Calculated properties

compound, symmetry, system, method, remark, result, experiment
WMnGa2O8, Cmmm, "neutral O vacancy defect (next to 2 Ga and 1 W), 24-atom simulation cell", r²SCAN, -, net μ_spin per cell 8 Bohr magnetons; max. atomic spin moment ms 3.360 Bohr magnetons, -
MnRbO4(001) slab, Pnma, film 11.4 angstroms in thickness, HSE06, -, ionisation energy 8.45 eV, -
MgI2, R-3m, "sheet, 2-layer stack", rVV10, -, average electron effective mass 0.41 m₀, -
NaCl-type DySe, -, -, HISS, -, max. atomic spin moment ms 4.053 Bohr magnetons, -
PtFeCa4O8, Cmmm, -, PBEsol, -, ΔHf -2.16 eV per atom, -
AuPd2RhMg4(11-20) slab, R-3m, film 11.1 angstroms in thickness, r²SCAN, -, surface energy σ 1.22 J/m², -
RuMgBa2O6, Fm-3m, "Mo replacing Ru, site fraction 1/4", PBEsol+DMFT, not the ground state, largest long-lived d-shell local moment in the paramagnetic state 1.383 Bohr magnetons; largest instantaneous d-shell magnetic moment 2.068 Bohr magnetons, -
NiAs-type ScTe, -, "Sb replacing Sc, site fraction 1/18", WC, -, DOS within ~0.4 eV of EF 0.782 states/eV per atom, -
Ga4GeSb2Se, I-42m, "Bi replacing Sb, site fraction 1/10", MACE-MPA-0 (machine-learned potential), -, ΔE_sub 0.42 eV, -
Ga2Ni4YLa, P-6m2, "Cu replacing Ni (next to 3 Ga, 1 La, 3 Ni and 3 Y), site fraction 1/16", r²SCAN+rVV10, -, ΔE_sub 0.24 eV, -
ZnAu8Hf2(001) slab, Immm, film 12.7 angstroms in thickness, HSE06, -, DOS within ~0.2 eV of EF 0.322 states/eV per atom, -
PtBa4P, C2/c, -, PBEsol, -, ΔHf -0.65 eV per atom, -
Al5GaInP7, R3m, "neutral Al vacancy defect (site 4 of 5), 42-atom simulation cell", PBEsol, doubtful, net μ_spin per cell 0.987 Bohr magnetons, -
CrMn2CGe(100) slab, I4/mcm, film 10.4 angstroms in thickness, HSE06, doubtful, workfunction 3.56 eV, -
ordered Mg0.5Zn0.5Se0.5Te0.5, R3m, "neutral Te vacancy defect, pure-element reservoirs, 28-atom supercell", r²SCAN, -, defect formation enthalpy ΔHf 2.90 eV, -
InNi2La2, P4/mbm, -, r²SCAN, -, theoretical energy band gap 0.00 eV, "band gap 0 eV (tetragonal Mo2FeB2 type, metallic, no gap)"
GaTi3, Pm-3n, "neutral H interstitial defect, 32-atom simulation cell", HSE06, -, DOS within ~0.4 eV of EF 0.926 states/eV per atom, -
GaYIn, P-62m, -, r²SCAN, -, mean atomic volume 22.9 Å³/atom, -
Al5Sc4Mg(101) slab, P4/mmm, film 12.5 angstroms in thickness, PBEsol, -, workfunction 3.64 eV, -
PtVTi2, Ama2, -, PBEsol, -, DOS within ~0.4 eV of EF 0.935 states/eV per atom; arithmetic mean of the Voigt and Reuss shear moduli 93.25 GPa; Hill-averaged Young's modulus 241.1 GPa; highest zone-center phonon frequency of the computed cell 346.8 cm^-1; ΔH_mix relative to Ti3Pt (Pm-3n) and V3Pt (Pm-3n) -15.31 meV atom⁻¹; Poisson's ratio (Voigt–Reuss–Hill average) 0.293, -
cubic quadruple perovskite Mn7LaO12, -, "Ge replacing Mn (4-fold site), site fraction 1/14", HSE03, -, net μ_spin per cell 53 Bohr magnetons; max. atomic spin moment ms 3.746 Bohr magnetons, -
Ru5IrTa2Si4, I4/mmm, -, OFR2, -, theoretical energy band gap 0.00 eV, -
Al2ZnNi2, P4/mbm, -, PET-OMat-S (machine-learned potential), -, arithmetic mean of the Voigt and Reuss shear moduli 60.86 GPa; Hill-averaged Young's modulus 157.5 GPa; elastic constant C11 204.8 GPa; elastic constant C12 83.78 GPa; elastic constant C13 104.3 GPa; elastic constant C33 157.8 GPa, -
KNbO3, P4mm, "Ca substituting for K, 1 in 8", LDA, doubtful: it includes the strain energy of another functional's geometry, ΔE_sub -2.40 eV, -